AgNi$_{2}$InSb [P3m1, No. 156] / PET-OMat-S (machine-learned potential) / Hill shear modulus 39.44 GPa / aggregate Young's modulus Y (VRH) 104.8 GPa / c$_{11}$ 159.6 GPa / c$_{12}$ 93.29 GPa / c$_{13}$ 65.27 GPa / c$_{33}$ 153.2 GPa
K$_{2}$Ag$_{2}$ThS$_{4}$ [C2/m, No. 12], -0.8% uniaxial strain along [100] / B3PW91 / theoretical band gap 2.9 eV
LaCN$_{2}$Br [P2$_{1}$/m, No. 11] / r²SCAN / lattice parameter along the a axis 5.396 Å / b-axis lattice constant 4.088 Å / unit cell dimension c 7.839 Å / crystallographic density D$_{x}$ 5.045 g/cm^3 / average nearest-neighbour interatomic distance 1.886 Å / β (conventional cell) 99.82 deg
AgBiSTe [R3m, No. 160] / LDA / softest optical mode frequency at q = 0 (negative if unstable) 72.03 cm-1
PbCd$_{2}$Se$_{3}$ [Imm2, No. 44] / r²SCAN / softest optical mode frequency at q = 0 (negative if unstable) 22.12 cm-1 / average high-frequency dielectric constant 6.650 / direction-averaged n(0) 2.579
Cs$_{2}$ZrCl$_{6}$ (cesium zirconium chloride) [P$\bar{3}$m1, No. 164] / HSE12+SOC / theoretical band gap 5.5 eV [lab value: Cs2ZrCl6 (Fm-3m): optical gap = 4.77 eV (nanostructure, UV-visible absorption onset)]
Ge$_{4}$S$_{3}$Se$_{3}$Te$_{2}$ [P3m1, No. 156] / HSE06 / density of electronic states g(E) within roughly 0.4 eV on either side of the Fermi level 0.324 states/eV per atom
VIn$_{3}$O$_{4}$Cl$_{4}$ [Fmm2, No. 42] / rev-vdW-DF2+U / max. atomic spin moment m$_{s}$ 1.907 Bohr magnetons
GaAl$_{3}$P$_{3}$Sb [R3m, No. 160] / HSE06 / lattice parameter along the a axis 7.984 Å / unit cell dimension c 9.768 Å / crystallographic density D$_{x}$ 3.376 g/cm^3 / average nearest-neighbour interatomic distance 2.422 Å / average bond length from P to its 4 closest atoms 2.405 Å
LaLu$_{3}$N$_{2}$Se$_{2}$F$_{2}$ [Cm, No. 8] / r²SCAN (remark: without LO-TO splitting) / highest phonon wavenumber at q = 0 (without LO–TO splitting) 597 cm-1
MoIn [P2$_{1}$/m, No. 11] / PBEsol+DMFT / theoretical band gap 0.0 eV
Ta2PdSi2 [Immm] / PBEsol / formation energy from the elements -0.6 eV/atom
HgZn$_{3}$STe$_{3}$ [P3m1, No. 156] / r²SCAN / formation energy from the elements -0.5 eV/atom
HfAuCuIn [F-43m], on the lattice of HfPdCuIn / mBEEF / theoretical band gap 0.0 eV
AlIn$_{3}$Si$_{2}$S$_{2}$ [C2, No. 5] / DSH / theoretical band gap 1.6 eV
AgNCO [Cmcm, No. 63], -0.8% biaxial strain in the (010) plane / RS-DDH / theoretical band gap 4.0 eV [lab value: unstrained AgNCO (Cmcm): optical gap = 4.0 eV (optical)]
Y$_{2}$Sc$_{2}$CAs$_{2}$ [I4/mmm, No. 139] / PBEsol (remark: without LO-TO splitting) / highest phonon wavenumber at q = 0 (without LO–TO splitting) 587 cm-1
RbKAu$_{2}$SeS [Amm2, No. 38], -1% biaxial strain in the (001) plane / r²SCAN / theoretical direct band gap 2.489 eV
TaV3C4 [Pm-3m] / r2SCAN+rVV10 (remark: doubtful: it includes the strain energy of another functional's geometry) / mixing enthalpy with respect to Fm$\bar{3}$m TaC and Fm$\bar{3}$m VC 47.53 meV/atom
TaRuAl [P$\bar{6}$2m, No. 189] / PBEsol / B$_{0}$ 216 GPa
rhombohedral CsNa2RhCl6 [R-3], on the lattice of CsAg2RhCl6 / r²SCAN / softest optical mode frequency at q = 0 (negative if unstable) 41.50 cm-1 / average high-frequency dielectric constant 2.642 / direction-averaged n(0) 1.625 / linear birefringence (e-ray index minus o-ray index) -0.080
wurtzite gallium nitride [P6$_{3}$mc, No. 186], +3% biaxial strain in the (10-10) plane, other dimensions held / Tersoff (force field) (remark: without LO-TO splitting) / highest phonon wavenumber at q = 0 (without LO–TO splitting) 728 cm-1 [lab value: unstrained GaN (P63mc): highest zone-centre phonon = 692 cm⁻¹ (300 K, inelastic x-ray scattering)]
BaSrMn$_{2}$Sn$_{2}$Sb$_{2}$ [Amm2, No. 38] / MACE-MPA-0 (machine-learned potential) / v$_{t}$ (polycrystal) 1.655 km/s / elastic Debye temperature θ$_{D}$ 181.6 K
CuSc3P2Te2 [P-4m2] / PBEsol (remark: doubtful: the gap is so narrow that the bands may be inverted) / electron band mass 0.86 m0
Cu$_{2}$ZnSnSe$_{4}$ (CZTSe) [I$\bar{4}$2m, No. 121], +2% biaxial strain in the (110) plane / LDA (remark: without LO-TO splitting) / highest phonon wavenumber at q = 0 (without LO–TO splitting) 223 cm-1 [lab value: unstrained Cu2ZnSnSe4 (I-4): highest zone-centre phonon = 236 cm⁻¹ (powder, Raman)]
ordered Zr$_{0.5}$Ti$_{0.5}$S$_{2}$ [P$\bar{3}$m1, No. 164], -2.25% biaxial strain in the (0001) plane, other dimensions held / LDA / E(ε) − E(0) 12.40 meV/atom / mean biaxial stress (tension positive) -4.288 GPa
MgHf$_{2}$Au$_{3}$ [P4/mmm, No. 123], at 10 GPa / PBEsol / atomic volume 17 Å³/atom
InGa$_{6}$Sb$_{7}$ [I$\bar{4}$m2, No. 119] / BEEF-vdW / formation energy from the elements -0.1 eV/atom
Gd$_{4}$Pd$_{3}$PtBi$_{4}$ [P$\bar{4}$3m, No. 215] / HSE06 / formation energy from the elements -1.2 eV/atom
TiW$_{6}$Ga [Amm2, No. 38] / rMS-RPBEl (remark: doubtful: it includes the strain energy of another functional's geometry) / formation energy from the elements 0.0 eV/atom
Ti$_{8}$NbVCo$_{2}$ [I4/mmm, No. 139], +3% biaxial strain in the (001) plane / HSEsol+SOC / density of electronic states g(E) within roughly 0.4 eV on either side of the Fermi level 1.120 states/eV per atom
ordered AlP$_{0.75}$As$_{0.25}$ [Pmm2, No. 25] / HSE06 / B$_{0}$ 87 GPa